Computed values

At the r²SCAN level, hexagonal Nb2Mn3Co [No. 194] shows an atomic volume of 14.0 A^3/atom.

According to r2SCANh, BaSc2(SO3)4 [P-1] has an atomic volume of 14.8 A^3/atom.

According to r²SCAN, Ca3Zn4Ge4 [Immm] has an atomic volume of 19.5 A^3/atom.

At the r2SCAN+rVV10 level, Y3SiTe2 [Immm] shows an atomic volume of 27.9 A^3/atom.

At the r²SCAN level, alpha-magnesium orthosilicate shows an atomic volume of 10.3 A^3/atom. Experiment gives it a volume of 10.37 Å³/atom (295 K, diffraction).

At the optB86b-vdW level, orthorhombic erbium monosilicide [No. 63] shows an atomic volume of 20.7 A^3/atom. In the lab, it shows a volume of 20.49 Å³/atom (diffraction).

At the r²SCAN level, tetragonal GeSiS4 [No. 82] shows an atomic volume of 23.3 A^3/atom.

According to r2SCAN+U, cubic dysprosium orthoferrite [No. 221] has an atomic volume of 11.3 A^3/atom. As measured, DyFeO3 (Pnma) has a volume of 11.31 Å³/atom (293 K, diffraction).

At the r2SCAN+rVV10 level, Ag2InGaSe4 [I-4] shows an atomic volume of 26.1 A^3/atom.

At the HSE06 level, monoclinic SrLaTa2O3N3 [No. 8] shows an atomic volume of 13.2 A^3/atom.

At the r²SCAN level, BaPt2Sn2 [P21/m] shows an atomic volume of 24.3 A^3/atom.

According to HSE06, tetragonal Zn2SiS4 [No. 82] has an atomic volume of 20.3 A^3/atom.

At the r²SCAN level, Ba4Ag3In [Pmm2] shows an atomic volume of 37.6 A^3/atom.

At the r²SCAN level, tetragonal Sr2CuO4 [No. 139] shows an atomic volume of 13.0 A^3/atom.

At the r²SCAN level, cubic TiTa3C4 [No. 221] shows an atomic volume of 10.9 A^3/atom.

According to r²SCAN, titanite-type CaAlTaO5 has an atomic volume of 12.6 A^3/atom. Experimentally, CaAlTaO5 (P21/c) has a volume of 12.47 Å³/atom (170 K, diffraction).